DFT results

PET-OMat-S (machine-learned potential) gives Zr3N2 (R3m) (remark: doubtful: the cell is unstable against strain in DFT) an elastic constant C44 of 33.04 GPa, a Poisson's ratio (Hill average) of 0.343, a longitudinal speed of sound in a polycrystal of 5.951 km/s, a transverse speed of sound in a polycrystal of 2.912 km/s and an elastic Debye temperature of 397.8 K. MACE-MPA-0 (machine-learned potential) predicts that MgLaCuP2 (P3m1) has an elastic constant C44 of 35.99 GPa, a Poisson's ratio (Hill average) of 0.281, a longitudinal speed of sound in a polycrystal of 5.205 km/s, a transverse speed of sound in a polycrystal of 2.875 km/s and an elastic Debye temperature of 348.1 K. PBEsol+SOC predicts that the (100) surface of AgMnO2 (C2/m) (10.7 Å film) (remark: not the ground state; doubtful: it includes the strain energy of another functional's geometry) has a surface energy of 0.36 J/m². GGA-PBEsol gives Ba2UCoS6 (Fm-3m, cubic) a lattice constant a of 9.557 Å. GGA-PBEsol predicts that PdNiTe(010) surface (Pnma, orthorhombic) (9.4 Å thin film) has a density of states within about 0.2 eV of the Fermi level of 0.574 states/eV per atom. AM05 gives half-Heusler NiMnSb a density of states within about 0.4 eV of the Fermi level of 0.316 states/eV per atom, a spin polarisation near the Fermi level of 67.65 % and a largest spin moment on one atom of 3.650 μB. In experiments on NiMnSb (F-43m), the ordered moment is 3.85 μB (half-Heusler, for Mn, spin moment only, XMCD sum rules). r²SCAN+rVV10 predicts that a nanosheet of SnB2O3F2 (P31m, trigonal) (5 monolayers) has a computed band gap of 0.00 eV. When bulk SnB2O3F2 (P31m) is measured, the band gap is 5.1 eV (powder, UV-vis reflectance). r²SCAN gives RbTlI2(11-20) surface (R3m, rhombohedral) (9.8 Å thin film) a surface energy of 0.15 J/m². r²SCAN+D3(BJ) predicts that a neutral Ti vacancy in TiSi4C5 (I-4) (40-atom cell) has a net spin moment of the cell of 4 μB and a largest spin moment on one atom of 0.502 μB. rev-vdW-DF2 gives Ca2MgO3 (P-3m1) a hole mass (harmonic mean over directions) of 0.907 m_e. rev-vdW-DF2 predicts that In substituting for Sn in ZrIrSn (P-62c) (1 in 12) has a density of states within about 0.4 eV of the Fermi level of 0.397 states/eV per atom. HSE gives MnNiV2O7 (C2, monoclinic) (remark: not the ground state; doubtful: it relaxed to a cell whose proportions differ from the given one's by over 8%) a volume of 12.4 Å³ per atom. HSE gives an arsenic dopant on a tellurium site (site 2 of 2) in Cd4STe3 (Amm2, orthorhombic) (1/12 substitution) a computed widest gap near the Fermi level of 0.921 eV. LDA gives LiVTiSe4(010) surface (Cm, monoclinic) (5.2 Å thin film) a work function of 5.35 eV. LAK predicts that BaCa2Ag3O6 (C2/m, monoclinic) has a density of states within about 0.4 eV of the Fermi level of 0.153 states/eV per atom. r²SCAN+rVV10 gives MnAu2Ag6(100) surface (C2/m, monoclinic) (11.7 Å thin film) a density of states within about 0.2 eV of the Fermi level of 0.315 states/eV per atom, a spin polarisation near the Fermi level of -9.25 % and a largest spin moment on one atom of 4.370 μB. GGA-PBEsol predicts that a neutral O vacancy (next to 5 Ba and 1 La) in Ba3LaO4 (C2/m) (32-atom cell) has a density of states within about 0.4 eV of the Fermi level of 0.338 states/eV per atom. r²SCAN+D3(BJ) predicts that As substituting for Se (site 6 of 6) in HfTiSSe3 (P3m1) (1 in 18) has a density of states within about 0.4 eV of the Fermi level of 0.298 states/eV per atom. GFN1-xTB (tight binding) gives Sn2Ge7Si3 (Cm, monoclinic) a shear modulus (Hill average) of 31.03 GPa, a Young's modulus (Hill average) of 80.43 GPa, a Poisson's ratio (Hill average) of 0.296 and a Vickers hardness (empirical estimate) of 4.685 GPa. HSE gives Ag4Sn2Se5(10-11) surface (R-3m, rhombohedral) (7.2 Å thin film) a work function of 5.45 eV. GGA-PBEsol predicts that a sulfur dopant on a selenium site (5-fold site) in La4MnOSe6 (P63mc, hexagonal) (1/12 substitution) has a substitution energy of -0.29 eV. HSE predicts that Cu2GeSe3(010) surface (Cmc21, orthorhombic) (10.1 Å thin film) has a computed band gap of 1.35 eV. Experimentally, bulk Cu2GeSe3 (Imm2) has a band gap of 0.78 eV (direct). GGA-PBEsol gives Au5Ag6Cu(001) surface (Immm, orthorhombic) (6.0 Å thin film) a surface energy of 1.15 J/m². GGA-PBEsol predicts that La2YCo9 (C2/m, monoclinic) has a lattice constant a of 8.486 Å, a lattice constant b of 4.899 Å and a lattice constant c of 8.739 Å.